{"formula": "Ag3Cu3SnSb", "sg": "Pmm2", "case": "(001) plane strained biaxially by +2%", "xc": "GGA-PBE", "N(E) within ~0.2 eV of EF [states/eV per atom]": 0.222}
{"formula": "MnCo3", "sg": "Cmmm", "xc": "GGA-PBE", "N(E) within ~0.2 eV of EF [states/eV per atom]": 1.553, "average Fermi velocity [10⁵ m/s]": 2.176, "spin polarisation in the vicinity of the Fermi level [%]": -28.71, "largest on-site spin moment [μB]": 2.232, "expt.": "Co0.75Mn0.25 (alloy, Fm-3m): ordered moment 0.6 μB (for Co, average moment)"}
{"formula": "CsCl-type rhodium aluminide", "xc": "LAK", "N(E) within ~0.2 eV of EF [states/eV per atom]": 0.240, "average Fermi velocity [10⁵ m/s]": 5.988}
{"formula": "PdTa2S2Se4", "sg": "C2/m", "case": "+2% (010) biaxial strain, out-of-plane dimension fixed", "xc": "PBE+D3(BJ)", "N(E) within ~0.2 eV of EF [states/eV per atom]": 0.187, "strain energy [meV per atom]": 5.500, "average of the two in-plane principal stresses (tension taken as positive) [GPa]": 2.207}
{"formula": "CdHgSe2", "sg": "P4/mmm", "case": "P4/mmm symmetry prior to optimization", "xc": "LAK", "N(E) within ~0.2 eV of EF [states/eV per atom]": 0.268, "average Fermi velocity [10⁵ m/s]": 5.150}
{"formula": "NiAl2", "sg": "P-3m1", "xc": "r²SCAN", "N(E) within ~0.2 eV of EF [states/eV per atom]": 0.390}
{"formula": "HfTi3Si4", "sg": "Pmmm", "case": "+1% (001) biaxial strain, out-of-plane dimension fixed", "xc": "GGA-PBE", "N(E) within ~0.2 eV of EF [states/eV per atom]": 0.588, "strain energy [meV per atom]": 2.271, "average of the two in-plane principal stresses (tension taken as positive) [GPa]": 2.558}
{"formula": "TiNbMo2", "sg": "Imm2", "case": "uniaxially strained by -1.6% along [100]", "xc": "SCAN", "N(E) within ~0.2 eV of EF [states/eV per atom]": 0.798, "average Fermi velocity [10⁵ m/s]": 4.477}
{"formula": "NaSnHBr2", "sg": "P4/mmm", "xc": "DFT-LDA", "N(E) within ~0.2 eV of EF [states/eV per atom]": 0.173}
{"formula": "S (sulphur)", "sg": "Pm-3m", "xc": "PBE+D3(BJ)", "N(E) within ~0.2 eV of EF [states/eV per atom]": 0.450, "average Fermi velocity [10⁵ m/s]": 14.88}
{"formula": "TaNb", "sg": "Cmmm", "case": "on the lattice of TaW", "xc": "PBE+SOC", "N(E) within ~0.2 eV of EF [states/eV per atom]": 1.346, "average Fermi velocity [10⁵ m/s]": 5.405}
{"formula": "Ni2GeSi", "sg": "P21/m", "case": "5 GPa", "xc": "PW91", "N(E) within ~0.2 eV of EF [states/eV per atom]": 0.305}
{"formula": "NiRu", "sg": "Pm-3m", "case": "1.5 GPa", "xc": "PW91", "N(E) within ~0.2 eV of EF [states/eV per atom]": 1.105, "average Fermi velocity [10⁵ m/s]": 4.382}
{"formula": "MoRuN", "sg": "I-4m2", "xc": "r²SCAN+SOC", "N(E) within ~0.2 eV of EF [states/eV per atom]": 0.787}
{"formula": "Ag2CuPb", "sg": "P-6m2", "case": "4 GPa", "xc": "GGA-PBE", "N(E) within ~0.2 eV of EF [states/eV per atom]": 0.337}
{"formula": "Ta2VC3", "sg": "P-3m1", "xc": "r²SCAN", "N(E) within ~0.2 eV of EF [states/eV per atom]": 0.398}